DFT results

TaTiGe2Si2 (F222, no. 22) was studied in PET-OMAD-S (machine-learned potential), where its formation energy per atom equals -0.51 eV/atom.
SnTiO3 (Pm-3m) (on the lattice of SnZrO3) was studied in MACE-MPA-0 (machine-learned potential), where its G_VRH equals 40.32 GPa, its E_Hill equals 103.9 GPa, its elastic stiffness c11 equals 115.0 GPa, its elastic stiffness c12 equals 65.55 GPa, its elastic stiffness c44 equals 55.99 GPa and its νH equals 0.289.
Al4PbMgO8 (F-43m, no. 216) was studied in LDA (remark: doubtful: it includes the strain energy of another functional's geometry), where its formation energy per atom equals -2.87 eV/atom.
stishovite (SiO2) (P42/mnm) was studied in WC (remark: doubtful: it includes the strain energy of another functional's geometry), where its relative energy E_rel (reference: C2221 structure) equals 77.46 meV/atom.
Li6F5Br (P2/m, no. 10) was studied in HSE06@PBE, where its calculated E_gap equals 4.23 eV.
Measurements on LiAlO2 (phase not stated) find a Debye temperature of 676 K (calorimetric, low-temperature heat capacity). Within PBEsol, α-lithium aluminate (R-3m, no. 166) is found to have an elastic stiffness c33 of 246.3 GPa, an elastic stiffness c44 of 69.37 GPa, a νH of 0.192, a polycrystalline longitudinal sound velocity of 9.277 km/s, a polycrystalline shear wave velocity of 5.731 km/s and a θD^el of 934.6 K.
Within PBE, SnZrBa2O6 (P4/mmm, no. 123) (+1.2% biaxial strain in the (001) plane) (remark: doubtful) is found to have a reciprocal of the direction-averaged inverse hole effective mass of 1.371 m_0.
Cu2VSc (P4/mmm, no. 123) was studied in SevenNet-l3i5 (machine-learned potential), where its elastic stiffness c44 equals 61.15 GPa and its νH equals 0.353.
Within PBE, Zn3Mg4O7 (R3m, no. 160) (+1% biaxial strain in the (0001) plane, other dimensions held) is found to have a strain energy per atom of 2.540 meV/atom and a mean in-plane normal stress in the tension-positive convention of 3.902 GPa.
Within MACE-MPA-0 (machine-learned potential), NdFeAuSi3 (P-6m2) (remark: without LO-TO splitting) is found to have a highest optical phonon frequency at Γ of 408 cm^-1.
Within LDA, VMnNP (Cc, no. 9) (+0.8% biaxial strain in the (001) plane) is found to have an atomic volume of 10.6 Å^3/atom.
NbHf2N3 (P-3m1, no. 164) was studied in PBEsol, where its atomic volume equals 11.0 Å^3/atom.
Experimentally, Pd3Ti (Pm-3m) has a volume of 13.94 Å³/atom (diffraction). L12 Pd3Ti (Pm-3m, no. 221) was studied in r²SCAN+SOC, where its atomic volume equals 14.8 Å^3/atom.
Ga2InBN4 (P3m1, no. 156) was studied in PBE0@PBE, where its calculated minimum direct band gap equals 2.708 eV.
Within PBE+D3(BJ), AlB5N4P2 (P3m1) is found to have a calculated E_gap of 0.00 eV.
Within LDA, ilmenite-type sodium niobate (R-3, no. 148) (remark: doubtful: it includes the strain energy of another functional's geometry) is found to have a relative energy E_rel (reference: Cmcm structure) of 5.60 meV/atom.